According to GLLB-SC, ordered InAl$_{0.5}$Ga$_{0.5}$O$_3$ (space group R3) (+1.5% shear strain between [1-100] and [0001]) has a calculated direct band gap of 4.302 eV.
At the HSE06@PBE level, ordered Na$_2$AuSb$_{0.5}$As$_{0.5}$ (space group Amm2) shows a calculated direct band gap of 0.761 eV.
According to PW91, Na$_2$HgO$_2$ (space group I4/mmm) (+2.4% biaxial strain in the (001) plane, other dimensions held) has a calculated direct band gap of 1.870 eV.
At the HSE06@PBE level, ordered ZnS$_{0.875}$Se$_{0.125}$ (space group P3m1) shows a calculated direct band gap of 2.958 eV.
According to GW (G0W0@PBE), B$_2$NP (space group P3m1) (-1% biaxial strain in the (11-20) plane) has a calculated direct band gap of 1.847 eV.
According to vdW-DF-C09, YInN$_2$ (space group P4/nmm) (-0.8% uniaxial strain along [110]) has a calculated direct band gap of 0.677 eV.
According to WC, ordered Mg$_{0.5}$Zn$_{0.5}$O (space group Cm) (+4.5% uniaxial strain along [001]) has a calculated direct band gap of 1.640 eV. Experimentally, Mg0.5Zn0.5O (alloy, P63mc) has a band gap of 4.5 eV (film).
According to r²SCAN, ScInGa$_2$O$_6$ (space group P3m1) has a calculated direct band gap of 2.597 eV.
At the PBE0@PBE level, ordered W$_{0.5}$Mo$_{0.5}$O$_3$ (space group Pm) (-3% biaxial strain in the (001) plane) shows a calculated direct band gap of 4.116 eV.
According to GGA-PBEsol, ordered Cd$_{0.8}$Hg$_{0.2}$Se$_{0.4}$Te$_{0.6}$ (space group Imm2) (-0.5% biaxial strain in the (100) plane) (remark: doubtful: the gap is so narrow that the bands may be crossed or inverted) has a calculated direct band gap of 0.097 eV.
According to PBE+D3(BJ), ordered MoSe$_{1.5}$Te$_{0.5}$ (space group P3m1) (+1.2% uniaxial strain along [11-20]) has a calculated direct band gap of 1.065 eV. Experiment gives MoSe1.5Te0.5 (alloy, P63/mmc) an optical gap of 1.42 eV (1 layer, photoluminescence peak).
According to GGA-PBEsol, w-BN has a calculated direct band gap of 8.262 eV. In the lab, BN (hexagonal (layered), P63/mmc) shows a smallest direct gap of 6.42 eV (film, 300 K, photocurrent excitation spectroscopy).
According to vdW-DF-cx, Ti$_2$N$_2$O (space group Cmc2$_1$) (-4.5% uniaxial strain along [100], other dimensions held) has a calculated direct band gap of 2.282 eV.
According to r²SCAN, ordered In$_2$S$_{1.5}$Se$_{1.5}$ (space group R32) (-2.4% biaxial strain in the (10-10) plane) has a calculated direct band gap of 0.479 eV.
At the DFT-LDA level, a two-dimensional structure of ZrSSe (+3% biaxial strain in its plane) shows a calculated direct band gap of 1.192 eV.
At the GFN1-xTB (tight binding) level, brookite TiO2 (space group Pbca) (+0.8% biaxial strain in the (010) plane) shows a calculated direct band gap of 2.132 eV. In experiments on unstrained TiO2 (brookite, Pbca), the band gap is 3.2 eV (approximate).
At the PBE+D3(BJ) level, InGaAlP$_3$ (space group P3m1) (-2% biaxial strain in the (0001) plane) shows a calculated direct band gap of 1.067 eV.
According to GGA-PBEsol, PbCdS2O6 (space group Pm) (+1% uniaxial strain along [001]) has a calculated direct band gap of 3.199 eV.
According to revPBE, HfTiO4 (space group P4/nbm) (-2.4% biaxial strain in the (001) plane) has a calculated direct band gap of 3.058 eV.
At the HSE06@PBE level, B6N5P (space group R32) shows a calculated direct band gap of 2.794 eV.
At the HSE06@PBE level, ordered W$_{0.5}$Mo$_{0.5}$S$_2$ (space group P-6m2) (-2% biaxial strain in the (0001) plane) shows a calculated direct band gap of 2.519 eV. Measurements on unstrained W0.5Mo0.5S2 (alloy, P63/mmc) find a smallest direct gap of 1.86 eV (300 K, A exciton transition energy, exciton binding not added).
According to HSE06@PBE, ordered Ga$_{0.75}$Al$_{0.25}$As$_{0.75}$Sb$_{0.25}$ (space group Cm) has a calculated direct band gap of 1.071 eV.
At the GW (G0W0@PBE) level, ordered AlP$_{0.5}$As$_{0.5}$ (space group R3m) (at 6 GPa) shows a calculated direct band gap of 2.894 eV.
At the HSE06@PBE level, GeSi$_2$ (space group I-4m2) shows a calculated direct band gap of 1.170 eV.
According to GGA-PBEsol, HfSn2GeO8 (space group Pm) has a calculated direct band gap of 2.149 eV.
According to HSE06@PBE, ordered In$_{0.5}$Ga$_{0.5}$P$_{0.5}$As$_{0.5}$ (space group R3m) (+2% biaxial strain in the (0001) plane) (remark: doubtful: a single step from semilocal orbitals may not be sound here) has a calculated direct band gap of 0.238 eV.
At the DFT-LDA level, SnBiSbS$_4$ (space group R3m) (remark: doubtful: the gap is so narrow that the bands may be crossed or inverted) shows a calculated direct band gap of 0.119 eV.
At the HSE03 level, ordered Sn$_{0.5}$Si$_{0.5}$O$_2$ (space group Cmmm) shows a calculated direct band gap of 3.730 eV.
According to GGA-PBE, MgZn$_6$Se$_7$ (space group R3m) has a calculated direct band gap of 1.234 eV.
At the GGA-PBEsol level, ordered Ga$_{0.25}$Al$_{0.75}$N (space group P3m1) (+0.8% uniaxial strain along [0001]) shows a calculated direct band gap of 3.221 eV. In experiments on Ga0.25Al0.75N (alloy, P63mc), the band gap is 5.2 eV (film, doped, 295 K, photoluminescence).
According to r2SCAN+D4, CaMgCl$_4$ (space group C2/m) (+1% uniaxial strain along [010]) has a calculated direct band gap of 5.744 eV.
According to GGA-PBE, YAl$_3$N$_4$ (space group Cm) has a calculated direct band gap of 3.113 eV.